Computed values

cubic Cs₂RbBiF₆ (Fm-3m) was studied in PBEsol (remark: doubtful; without LO-TO splitting), where its highest optical phonon frequency at Γ equals 455 cm^-1.
Within MACE-MPA-0 (machine-learned potential), tetragonal InAlNSb (P-4m2) (remark: without LO-TO splitting) is found to have a highest optical phonon frequency at Γ of 495 cm^-1.
Within MACE-MPA-0 (machine-learned potential), rhombohedral HfNb₃WC₅ (R3m) (remark: without LO-TO splitting) is found to have a highest optical phonon frequency at Γ of 663 cm^-1.
Experimentally, InN (F-43m) has a highest zone-centre phonon of 457 cm⁻¹ (film, Raman scattering). hexagonal InN was studied in PBEsol (remark: without LO-TO splitting), where its highest optical phonon frequency at Γ equals 549 cm^-1.
Within PBEsol, tetragonal ordered Hf₀.₅Zr₀.₅O₂ (P-4m2) (+1% (001) biaxial strain) (remark: without LO-TO splitting) is found to have a highest optical phonon frequency at Γ of 646 cm^-1.
Within SevenNet-0 (machine-learned potential), rhombohedral Sr₂NF (R-3m) (remark: without LO-TO splitting) is found to have a highest optical phonon frequency at Γ of 381 cm^-1.
monoclinic ordered InP₀.₂₅As₀.₇₅ (Cm) was studied in PBEsol (remark: without LO-TO splitting), where its highest optical phonon frequency at Γ equals 298 cm^-1.
Within PBEsol, cubic KNbH₃ (Pm-3m) (+2% (111) biaxial strain) (remark: without LO-TO splitting) is found to have a highest optical phonon frequency at Γ of 1357 cm^-1.
rhombohedral HgZnSSe (R3m) (uniaxial [0001] strain of -3.6%) was studied in Stillinger-Weber (force field) (remark: without LO-TO splitting), where its highest optical phonon frequency at Γ equals 427 cm^-1.
Experiment gives WSSe (Janus 2H-type monolayer, P3m1) a highest zone-centre phonon of 423 cm⁻¹ (monolayer, 10 K, Raman). trigonal WSSe (P-3m1) (uniaxial [1-100] strain of -2.4%) was studied in PET-MAD-S 1.6+D3(BJ) (machine-learned potential) (remark: without LO-TO splitting), where its highest optical phonon frequency at Γ equals 420 cm^-1.
Measurements on unstrained BN (hexagonal, AA' stacking, P63/mmc) find a highest zone-centre phonon of 1366 cm⁻¹ (Raman spectroscopy). Within PBEsol, w-BN (P6₃mc) (-2.25% (0001) biaxial strain) (remark: without LO-TO splitting) is found to have a highest optical phonon frequency at Γ of 1147 cm^-1.
Measurements on SrO (Fm-3m) find a highest zone-centre phonon of 224 cm⁻¹. rock-salt SrO (Fm-3m) was studied in PBEsol (remark: without LO-TO splitting), where its highest optical phonon frequency at Γ equals 205 cm^-1.